DFT results

LDA gives a neutral missing zinc atom (site 1 of 5) in ZnS (space group Cm) (S-rich environment, 30 atoms per supercell) (remark: doubtful: it includes the strain energy of another functional's geometry) a formation energy of 2.48 eV.
r2SCAN predicts that LaLuO3 (space group P21/m) (remark: doubtful) has a hole mass (harmonic mean over directions) of 5.328 m_e.
MACE-MPA-0 (machine-learned potential) predicts that full-Heusler Co2MnGa has a formation energy of -0.26 eV/atom. When Co2MnGa (Fm-3m) is measured, the formation enthalpy is -120 kJ/mol, or -0.312 eV/atom (powder, 298 K, high-temperature direct synthesis calorimetry).
PET-OMat-S (machine-learned potential) gives a neutral interstitial copper atom in Ga3AsSb2 (space group P3m1) (24-atom supercell, referenced to the pure elements) a formation energy of 1.17 eV.
PBEsol predicts that a neutral interstitial hydrogen atom in Ba3HfSn2O9 (space group P4/mmm) (30-atom supercell, referenced to the pure elements) has a formation energy of 1.50 eV.
PBE+D3 gives a neutral missing zinc atom (next to 3 S and 1 Se) in ordered ZnS0.5Se0.5 (space group R3m) (28-atom supercell, referenced to the pure elements) (remark: doubtful: it includes the strain energy of another functional's geometry) a formation energy of 3.59 eV.
LDA predicts that a (001) film of CuNi3Sn2 (t_film ≈ 13 Å, surface ∥ parent {001}_tet) has a work function of 4.60 eV.
PBE+D3(BJ) gives NbVW2S7Se (space group Pm) (remark: doubtful) a density of states within about 0.4 eV of the Fermi level of 0.462 states/eV per atom.
PBE predicts that TiTaGe2Si2 (space group F222) has a volume of 15.4 Å³/atom.
HSE03 predicts that the ScInAlN3 (11-20) surface (space group P3m1) (9.4-Å-thick slab) has an electron affinity of 3.57 eV.
RPBE predicts that PtNiSi2 (space group P4mm) has a density of states within about 0.2 eV of the Fermi level of 0.252 states/eV per atom and a mean Fermi velocity of 5.747 10⁵ m/s.
PET-MAD-S 1.6+D3(BJ) (machine-learned potential) predicts that HfZrCl8 (space group P2) has a bulk modulus of 12 GPa.
PBE gives ordered Al0.5Ga1.5O3 (space group Cm) a volume of 10.6 Å³/atom.
r2SCAN gives ordered Ga0.8Al0.2As (space group Imm2) a formation energy of -0.49 eV/atom.
r²SCAN+rVV10 predicts that CdCl2 (space group R-3m) has a volume of 24.5 Å³/atom. As measured, CdCl2 (R-3m) has a volume of 24.94 Å³/atom (diffraction).
PET-MAD-S 1.6+D3(BJ) (machine-learned potential) gives ordered ZnSe0.5Te0.5 (space group P3m1) a formation energy of -0.68 eV/atom.